Computed values

SnHfSrBaO6 in No. 216
functional: HSE06
computed lowest direct bandgap: 5.92 eV
computed band gap including spin-orbit coupling: 5.92 eV

Mg2SnGeP4 in I-4
functional: HSE06
computed lowest direct bandgap: 2.27 eV
crystallographic density D_x: 3.22 g/cc
ΔE vs. competing phases: 6 meV/atom

WMgSrBaO6 in No. 216
functional: HSE06
computed lowest direct bandgap: 4.48 eV
computed band gap including spin-orbit coupling: 4.39 eV
crystallographic density D_x: 6.84 g/cc
ΔE vs. competing phases: 10 meV/atom

Cr2Ca6N6H in No. 148
functional: r2SCAN
computed lowest direct bandgap: 0.26 eV

PbLi2GeS4 in No. 121
functional: HSE06
computed lowest direct bandgap: 3.10 eV
computed band gap including spin-orbit coupling: 2.15 eV
crystallographic density D_x: 4.21 g/cc
ΔE vs. competing phases: -10 meV/atom
experimental value: band gap = 2.41 eV, density = 4.244 g/cm³ (tetragonal, 173 K, calculated from X-ray cell)

Mg3SeS2 in No. 9
functional: HSE06
computed lowest direct bandgap: 4.08 eV

CuTm2O4 in No. 64
functional: r2SCAN+U
remark: 4f levels left out
computed lowest direct bandgap: 1.81 eV

MnLaSbO6 in No. 149
functional: HSE06
computed lowest direct bandgap: 4.05 eV

Pt3ZnO6 in No. 65
functional: HSE06
computed lowest direct bandgap: 1.28 eV
computed band gap including spin-orbit coupling: 1.11 eV

MoO5P in No. 9
functional: r2SCAN+U
computed lowest direct bandgap: 1.85 eV
computed band gap including spin-orbit coupling: 1.83 eV

Sc4MgS7 in No. 8
functional: HSE06
computed lowest direct bandgap: 1.89 eV

ZnNa2Si2O6 in No. 43
functional: HSE06
computed lowest direct bandgap: 5.80 eV
crystallographic density D_x: 3.06 g/cc
ΔE vs. competing phases: -5 meV/atom
experimental value: density = 3.1 g/cm³ (zinc chkalovite)